Simulation summary

LaCuNb2O7Cl (space group P4/mmm, #123); r2SCAN+U; Cu NQCC (absolute value): 64.7 MHz; highest zero-field quadrupole resonance frequency of the Cu nuclei: 32.3 MHz; niobium electric field gradient (Vzz): -2.47 ×10²¹ V/m²; η of the EFG at Nb: 0.00; Nb NQCC (absolute value): 19.1 MHz; highest zero-field quadrupole resonance frequency of the Nb nuclei: 3.19 MHz
SrBe2N2 (space group I4/mcm, #140); r2SCAN shifted to the HSE06 gap; RI (long-wavelength limit): 2.10; high-frequency dielectric constant ε∞: 4.40; n(589 nm): 2.17; static electronic birefringence: 0.070; birefringence at 589 nm: 0.080; νd: 20
Y2NbIr4Ga3 (space group P-4m2, #115); r2SCAN; Fermi-level DOS including spin-orbit effects: 0.61 per eV per atom
La2Cu4AgGa3 (space group P-4m2, #115); r2SCAN; avg. Bader vol. (La): 22.2 Å3; avg. Bader vol. (Cu): 16.6 Å3; avg. Bader vol. (Ag): 20.2 Å3; avg. Bader vol. (Ga): 18.5 Å3
ferric arsenate (FeAsO4) (space group P3_121, #152); r2SCAN+U; average volume per atom: 15 Å³ per atom [measured: FeAsO4 (P21/c): volume 12.36 Å³/atom (diffraction)]
ThPtAl (space group P-62m, #189); r2SCAN (remark: metallic, and in good metals electrons carry most of the heat); bulk-to-shear modulus ratio: 2.52; longitudinal sound velocity: 4.09 km/s; transverse wave speed cT: 2.08 km/s; average sound speed v_avg: 2.34 km/s; characteristic Debye temperature Θ: 251 K; minimum lattice thermal conductivity: 0.60 W/(m K)
Fe2Ni3 (space group C2/m, #12); r2SCAN; elastic constant C44: 107 GPa; elastic constant C55: 75.9 GPa; elastic constant C66: 135 GPa; elastic constant C15: 30.9 GPa; elastic constant C25: -17.4 GPa; elastic constant C35: -25.8 GPa
Ca2CoSbO6 (space group P2_1/c, #14); r2SCAN+U; elastic constant C11: 266 GPa; elastic constant C12: 124 GPa; elastic constant C13: 108 GPa; elastic constant C22: 276 GPa; elastic constant C23: 112 GPa; elastic constant C33: 255 GPa
RbAu4Ga4 (space group I4/m, #87); r2SCAN; mean Bader effective charge QB of Rb: 0.78 e; mean Bader effective charge QB of Au: -0.77 e; mean Bader effective charge QB of Ga: 0.58 e
Ba6AsTe2I3 (space group C2/m, #12); r2SCAN+rVV10; average volume per atom: 42 Å³ per atom
ScAu3Al (space group C2/m, #12); r2SCAN; enthalpy of formation: -0.7 eV/atom
TiCoAl5 (space group P4/mmm); r2SCAN (remark: metallic, and in good metals electrons carry most of the heat); electronic thermal conductivity from the Wiedemann–Franz law at 300 K: 66 W/(m K); bulk-to-shear modulus ratio: 1.45; longitudinal sound velocity: 7.90 km/s; transverse wave speed cT: 4.74 km/s; average sound speed v_avg: 5.24 km/s; characteristic Debye temperature Θ: 632 K; minimum lattice thermal conductivity: 1.6 W/(m K)
Zr4NiCu (space group I422, #97); r2SCAN; mean Bader effective charge QB of Zr: 0.69 e; mean Bader effective charge QB of Ni: -1.45 e; mean Bader effective charge QB of Cu: -1.33 e
Li2MgHfS4 (space group I-4m2, #119); r2SCAN; me*: 0.38 m_e
CaAg4ZnIn2 (space group R-3m, #166); r2SCAN; In 5p electron count per atom (filled states): 2.9; centre of gravity of the occupied In 5p states with respect to the Fermi energy: -2.67 eV
Ti3Ni2Ir2 (space group C2/m, #12); r2SCAN; lightness (L*): 81; a*: 0.00; b*: 0.00; chroma C*: 0.00